Computed values

Within PBEsol+D3(BJ), C7H5NS5 (P-1) (-1% uniaxial strain along [100]) is found to have a computed direct band gap of 1.220 eV.

ScGa₂InN₄ (Pmm2, No. 25) was studied in MVS, where its computed direct band gap equals 2.027 eV.

Within DFT-PBEsol, Sn₂BiGaSe₂S₃ (Cm, No. 8) (with the lattice vectors of Sn₂BiSbSe₂S₃) is found to have a computed direct band gap of 0.894 eV.

Within rVV10, ScI₃ (scandium iodide) (P6₃/m, No. 176) (initial structure: P63) is found to have a computed direct band gap of 1.567 eV.

PbAs₄Se₇ (P3̄m1, No. 164) was studied in r2SCAN+rVV10, where its computed direct band gap equals 0.498 eV.

Within PBE0-1/3, Ga₃Al₅PAs₇ (Pm, No. 6) (with the lattice vectors of In₃Al₅PAs₇) is found to have a computed direct band gap of 2.689 eV and a median optical transition energy E_med of 6.027 eV.

Within DFT-HSE06, Cu₃AgZn₂Si₂Se₈ (C2, No. 5) is found to have a computed direct band gap of 1.521 eV.

SnPt₂O₆ (C2/m, No. 12) ([001]–[010] shear strain: +4.5%) was studied in HSE06+D3, where its computed direct band gap equals 3.560 eV, its total energy per atom referenced to zero strain equals 5.112 meV per atom and its shear component of the stress tensor equals 2.935 GPa.

HgMg₄S₅ (I4̄, No. 82) was studied in HSE12, where its computed direct band gap equals 3.775 eV.

Within HSE06+D3(BJ), C7H10O5 (P21) (at 1.5 GPa) is found to have a computed direct band gap of 6.350 eV.

Within DFT-r2SCAN, CdInAsS (R3m, No. 160) is found to have a computed direct band gap of 0.530 eV.

Within DFT-HSE06, CaLa₂HfO₆ (R3̄, No. 148) is found to have a computed direct band gap of 6.192 eV and a median optical transition energy E_med of 10.31 eV.

Cd₂SiGeP₃Bi (P1, No. 1) was studied in PBEsol+D3(BJ), where its computed direct band gap equals 0.384 eV.

Within HSE06+D3(BJ), C31H27NO (P1) (-1.2% biaxial strain in the (100) plane) is found to have a computed direct band gap of 2.747 eV.

Within DFT-PBEsol, moganite (SiO2) (C2/c) (+3% uniaxial strain along [100]) is found to have a computed direct band gap of 5.779 eV. Experiment gives unstrained SiO2 (P42/mnm) an optical gap of 8.75 eV (single crystal, 290 K, optical absorption threshold).

Nb₃TeBr₇ (P3m1, No. 156) was studied in HSE06+D3(BJ), where its computed direct band gap equals 1.534 eV.

Within DFT-PBEsol, Ta₂O₅ (tantala) (C2/m, No. 12) (at 12 gigapascals) is found to have a computed direct band gap of 2.107 eV. In experiments on Ta2O5 (Amm2) at ambient pressure, the band gap is 4.0 eV (powder, diffuse reflectance).

Within DFT-r2SCAN, hexagonal lithium peroxide (uniaxially strained by -0.75% along [11̄00]) is found to have a computed direct band gap of 2.749 eV. In the lab, unstrained LiO (P63/mmc) shows an optical gap of 3.0 eV (powder, 295 K, UV/Vis diffuse reflectance).

Within DFT-HSE06, Cd₅Mg₃S₇Te (Cm, No. 8) is found to have a computed direct band gap of 2.379 eV and a median optical transition energy E_med of 7.109 eV.

ZnGaF₅ (Immm, No. 71) (+3% strain along [100], no Poisson relaxation) was studied in DFT-HSE06, where its computed direct band gap equals 6.567 eV and its uniaxial tensile stress (negative in compression) equals 5.710 GPa.

Cd₅Zn₂Se₇ (R3m, No. 160) (+1.5% biaxial strain parallel to (0001), zero out-of-plane strain) was studied in DFT-HSE06, where its computed direct band gap equals 1.537 eV, its total energy per atom referenced to zero strain equals 3.710 meV per atom and its mean in-plane stress σ_∥ (positive = tensile) equals 1.687 GPa.

CaAl₂As₂ (R3̄m, No. 166) ([11̄00]–[112̄0] shear strain: +5.4%) was studied in DFT-HSE06, where its computed direct band gap equals 1.479 eV, its total energy per atom referenced to zero strain equals 10.78 meV per atom and its shear component of the stress tensor equals 2.741 GPa.

Within DFT-PBEsol, Sr₂AgSb (Fm3̄m, No. 225) (remark: doubtful: the gap is so narrow that the bands may be crossed or inverted) is found to have a computed direct band gap of 0.201 eV.

Within DFT-HSE06, MgZn₂Cl₆ (C2/m, No. 12) is found to have a computed direct band gap of 6.076 eV.